First-principles data

1. orthorhombic TaW3Ni2 [Fmm2]: HSE06 density of states within about 0.2 eV of the Fermi energy 0.553 states/eV per atom
2. GaBrI2 [P-1], at 2 GPa: HSE06+D3 calculated energy gap 2.8 eV
3. monoclinic PbZn3TeSe3 [Pm]: PBEsol (remark: without LO-TO splitting) ω_max(Γ) 222 cm-1
4. LuNi2B2C [I4/mmm], +1% uniaxial strain along [001]: SCAN+rVV10 density of states within about 0.2 eV of the Fermi energy 0.488 states/eV per atom, strain-induced change in total energy 0.976 meV/atom, σ (uniaxial, tension positive) 3.219 GPa
5. alpha-La2S3: r²SCAN formation energy per atom -2.5 eV atom⁻¹; vs experimental value: formation enthalpy = -1184 kJ/mol
6. orthorhombic Sc3GeSe2 [Immm], under uniaxial strain of +1.5% in the [100] direction: HSE06 (remark: without LO-TO splitting) ω_max(Γ) 260 cm-1
7. tetragonal VO [P4/nmm], [100]–[001] shear strain: +2.25%: PBEsol calculated energy gap 0.0 eV
8. tetragonal ordered Ti0.5Zr0.5Cu [P4mm]: PBEsol mean atomic volume 15 Å³/atom
9. monoclinic PbSiGe2 [C2/m]: vdW-DF3-opt1 formation energy per atom 0.2 eV atom⁻¹
10. rhombohedral Se [R-3], at 6 GPa: r2SCAN+D3(BJ) (remark: without LO-TO splitting) ω_max(Γ) 231 cm-1; vs experimental value: Se (trigonal, P3121) at ambient pressure: highest zone-centre phonon = 233 cm⁻¹ (vibrational spectroscopy)
11. cubic Ba2LuPdO6 [Fm-3m]: r²SCAN density of states within about 0.2 eV of the Fermi energy 0.956 states/eV per atom
12. Cd3Mn2SeTe4 [I-4m2]: r²SCAN (remark: not the ground state) mean atomic volume 33 Å³/atom
13. monoclinic Sn2ZnO3 [P2_1/m]: PBEsol average Sn-site bond length (6 nearest neighbors) 2.653 Å
14. monoclinic BaSrBi2S5 [Cm], [100]–[010] shear strain: +2.4%: PBEsol ε(0) 38
15. Y4Sn3Ge [Cm]: r²SCAN formation energy per atom -0.9 eV atom⁻¹
16. monoclinic MoP2 [C2/m], (001) biaxial strain, ε = +1.5%: AM05 density of states within about 0.2 eV of the Fermi energy 0.283 states/eV per atom
17. tetragonal K2CaCdSb2 [P-4m2]: SCAN+rVV10 formation energy per atom -0.7 eV atom⁻¹
18. triclinic K2Sn2Se5O [P1]: r²SCAN CBM effective mass 0.80 m₀
19. SbAsOS2 [Cmc21]: LDA calculated energy gap 0.9 eV
20. trigonal GaAl2P2As [P3m1], uniaxially strained by +2% along [11-20], zero transverse strain: ωB97X calculated energy gap 6.5 eV
21. trigonal Hf2NbS3Te3 [P3m1]: rVV10 (remark: without LO-TO splitting) ω_max(Γ) 303 cm-1
22. rhombohedral ordered Hg0.25Zn0.75Se0.5Te0.5 [R3m], under uniaxial strain of +2% in the [1-100] direction: r2SCAN+D3(BJ) strain-induced change in total energy 1.949 meV/atom, σ (uniaxial, tension positive) 1.176 GPa
23. rhombohedral ordered Zr0.25Ti0.75Te2 [R-3m], under uniaxial strain of -1.5% in the [1-100] direction: r2SCAN+D3(BJ) density of states within about 0.4 eV of the Fermi energy 0.390 states/eV per atom, strain-induced change in total energy 1.130 meV/atom, σ (uniaxial, tension positive) -0.933 GPa
24. Ta3NbAsSb3 [Cm]: HISS calculated energy gap 0.0 eV